Simulation summary

B2CNi2Yb [I4/mmm], P at the C position (P_C), 1 out of 5 / DFT (PBEsol) / substitution energy 1.0 eV
PdW2 [P4/nmm] / DFT (r2SCAN) / density of states within about 0.4 eV of the Fermi level 0.794 states/eV per atom / shear modulus (Hill average) 46.85 GPa / Young's modulus (Hill average) 133.1 GPa / elastic constant C11 354.0 GPa / elastic constant C12 285.2 GPa / elastic constant C13 215.6 GPa
ordered HfSe1.8Te0.2 [P3m1], Sb at the Se position (Sb_Se) (site 1 of 9), 1 out of 27 / r2SCAN+D3(BJ) / substitution energy 3.0 eV
Ta2CS2, V substituting for Ta in a sheet, 1 in 14 / DFT (PBEsol) / substitution energy 0.5 eV
Al3AsGa3Sb5 [P3m1], neutral Ga antisite on the Sb site (Ga_Sb) (site 1 of 5), periodic cell with 36 atoms / DFT (PBEsol) (remark: doubtful: the moment doesn't fit the electron count, so bands are partly filled on this k-mesh) / theoretical gap between filled and empty levels 0.000 eV
AgCrP2S6 [P2/c], Cd substituting for Ag, 1 in 4 / hybrid DFT (HSE06) (remark: not the ground state) / theoretical widest gap near the Fermi level 1.787 eV / theoretical gap between filled and empty levels 0.000 eV / net spin moment of the cell 11 μB / largest spin moment on one atom 2.862 μB; vs experiment: undoped AgCrP2S6 (P2/c): optical gap = 1.32 eV (300 K, absorption onset from transmission and reflection)
PbTe2Zn [P3m1], sheet, layer count 1 / DFT (LDA) (remark: doubtful) / electron affinity 4.6 eV
Pt3Cu4 [C2/m], (001) surface, 12.2 Å film / DFT (r2SCAN) / mean distance to the nearest neighbour 2.555 Å / distance between the film's outermost nuclei 11.12 Å / shortest distance between two atoms 2.500 Å
CuScY [P4/nmm] / DFT (PBEsol) / lowest optical phonon at the zone centre (negative if imaginary) 82.55 cm⁻¹
SrTaNO2 [I4cm] / DFT (r2SCAN) / lattice constant a 5.583 Å / lattice constant c 8.450 Å
I2Zr, neutral vacant I site (Vac_I) (site 2 of 2) in a sheet, 36-atom supercell, I-rich conditions / hybrid DFT (HSE06) (remark: doubtful: it includes the strain energy of another functional's geometry) / formation energy 3.0 eV
LiSeAsS [Cm], (010) surface, 10.6 Å film / TASK / ionization energy 5.2 eV